DFT results

r2SCAN meta-GGA predicts that CsBF4 (Pnma) has a calculated largest spacing between adjacent energy levels near the Fermi level of 8.717 eV and a calculated energy gap between occupied and unoccupied states of 8.717 eV. r²SCAN+D3(BJ)-ATM predicts that a substitutional tin impurity at the arsenic site in Ga3AlP2As2 (P-4m2) (1 in 8) has a calculated largest spacing between adjacent energy levels near the Fermi level of 0.830 eV and a calculated energy gap between occupied and unoccupied states of 0.000 eV. BLYP gives β-MgMoO4 a calculated largest spacing between adjacent energy levels near the Fermi level of 3.744 eV and a calculated energy gap between occupied and unoccupied states of 3.744 eV. Experimentally, it has a band gap of 4.97 eV (single crystal, optical absorption edge). HSE06 hybrid DFT predicts that a substitutional cadmium impurity at the indium site in Ag2In2SSe3 (C2) (1 in 8) has a calculated largest spacing between adjacent energy levels near the Fermi level of 1.066 eV and a calculated energy gap between occupied and unoccupied states of 0.000 eV. HSE06 hybrid DFT predicts that a neutral sodium monovacancy in sodium iron selenide Na2FeSe2 (Ibam) (30-atom cell) (remark: not the ground state; doubtful: the cells may differ in a second way, such as a distortion that only some of them made, so their differences needn't come from the stated change) has a calculated largest spacing between adjacent energy levels near the Fermi level of 1.874 eV and a calculated energy gap between occupied and unoccupied states of 1.874 eV. DFT (PBEsol) gives a substitutional arsenic impurity at the selenium site (site 2 of 2) in ZnIn2S2Se2 (P1) (1 in 10) (remark: doubtful) a calculated largest spacing between adjacent energy levels near the Fermi level of 0.564 eV. AM05 gives a neutral S vacancy (next to 2 Cd and 2 Zn) in CdZn3S2Te2 (Pm) (32-atom cell) a calculated largest spacing between adjacent energy levels near the Fermi level of 0.789 eV and a calculated energy gap between occupied and unoccupied states of 0.789 eV. HSE06 hybrid DFT predicts that a substitutional gallium impurity at the magnesium site (site 4 of 4) in Mg2SeTe (Cm) (1 in 16) has a calculated largest spacing between adjacent energy levels near the Fermi level of 1.560 eV, a calculated energy gap between occupied and unoccupied states of 0.487 eV, a total spin moment ms of the cell of 1 μB and a largest local spin magnetic moment μ_spin of 0.262 μB. HSE06+D3 gives tetradymite (Bi2Te2S) (R-3m) a calculated largest spacing between adjacent energy levels near the Fermi level of 0.837 eV and a calculated energy gap between occupied and unoccupied states of 0.837 eV. As measured, it has a band gap of 0.22 eV (polycrystal, from the Seebeck coefficient against temperature). CAM-B3LYP predicts that 2H-WSe2 has a calculated largest spacing between adjacent energy levels near the Fermi level of 3.909 eV and a calculated energy gap between occupied and unoccupied states of 3.909 eV. Experiment gives it a band gap of 1.2 eV (indirect). M06-SX gives the silver indium gallium telluride AgInGa4Te8 (C2) a calculated largest spacing between adjacent energy levels near the Fermi level of 1.120 eV and a calculated energy gap between occupied and unoccupied states of 1.120 eV. r2SCAN meta-GGA gives the cesium cerium sulfide CsCeS2 (R-3m) a calculated largest spacing between adjacent energy levels near the Fermi level of 2.154 eV and a calculated energy gap between occupied and unoccupied states of 0.367 eV. DFT-LDA gives neutral interstitial oxygen in anatase-type SnO2 (30-atom cell) a calculated largest spacing between adjacent energy levels near the Fermi level of 0.872 eV and a calculated energy gap between occupied and unoccupied states of 0.872 eV. In the lab, undoped SnO2 (rutile, P42/mnm) shows a band gap of 3.7 eV. r²SCAN+D3(BJ)-ATM predicts that a neutral cadmium monovacancy (site 2 of 3) in MgCd3S3Se (Pm) (32-atom cell) has a calculated largest spacing between adjacent energy levels near the Fermi level of 1.548 eV and a calculated energy gap between occupied and unoccupied states of 1.548 eV. DD-r²SCANH gives AgCN4H4 (P-1) a calculated largest spacing between adjacent energy levels near the Fermi level of 5.312 eV and a calculated energy gap between occupied and unoccupied states of 5.312 eV. r2SCAN meta-GGA gives Cd substituting for In (site 1 of 2) in In2GaAlN4 (I-4) (25% Cd) a calculated largest spacing between adjacent energy levels near the Fermi level of 0.885 eV and a calculated energy gap between occupied and unoccupied states of 0.000 eV. HISS gives a substitutional molybdenum impurity at the bismuth site (site 2 of 2) in beta-BiTaO4 (1 in 4) (remark: doubtful) a calculated largest spacing between adjacent energy levels near the Fermi level of 3.003 eV. As measured, undoped BiTaO4 (P-1) has a band gap of 2.77 eV (powder, UV-visible diffuse reflectance). HSE06 hybrid DFT gives a neutral sulfur monovacancy (next to 1 Cu, 2 Sc and 1 Sn) in scandium copper tin sulfide ScCuSnS3 (Cmc21) (36-atom cell) a calculated largest spacing between adjacent energy levels near the Fermi level of 1.137 eV and a calculated energy gap between occupied and unoccupied states of 1.137 eV. HSE06 hybrid DFT gives a neutral zinc monovacancy (site 2 of 6) in Zn2SSe (Pm) (24-atom cell) (remark: doubtful: the run may have ended in a false, metastable or unconverged electronic or spin state) a calculated largest spacing between adjacent energy levels near the Fermi level of 2.771 eV and a calculated energy gap between occupied and unoccupied states of 0.000 eV. RS-DDH predicts that a neutral oxygen monovacancy (site 3 of 5) in yttrium silver tungsten oxide YAgW2O8 (C2/m) (24-atom cell) (remark: doubtful) has a calculated largest spacing between adjacent energy levels near the Fermi level of 2.732 eV. HSE06 hybrid DFT predicts that neutral antisite tellurium on the sulfur sublattice (site 3 of 3) in a sheet of Hf2S3Te (36-atom cell) has a calculated largest spacing between adjacent energy levels near the Fermi level of 0.530 eV and a calculated energy gap between occupied and unoccupied states of 0.530 eV. HSE06 hybrid DFT gives Ga3Al2P4Sb (Imm2) a calculated largest spacing between adjacent energy levels near the Fermi level of 1.459 eV and a calculated energy gap between occupied and unoccupied states of 1.459 eV. HSE06 hybrid DFT predicts that neutral antisite nitrogen on the phosphorus sublattice (next to 4 Al) in Ga3Al2N2P3 (I-4m2) (50-atom cell) has a calculated largest spacing between adjacent energy levels near the Fermi level of 0.790 eV and a calculated energy gap between occupied and unoccupied states of 0.790 eV. rev-vdW-DF2 predicts that neutral antisite selenium on the tellurium sublattice (site 1 of 3) in W3MoSe2Te6 (P-6m2) (36-atom cell) has a calculated largest spacing between adjacent energy levels near the Fermi level of 0.416 eV and a calculated energy gap between occupied and unoccupied states of 0.416 eV.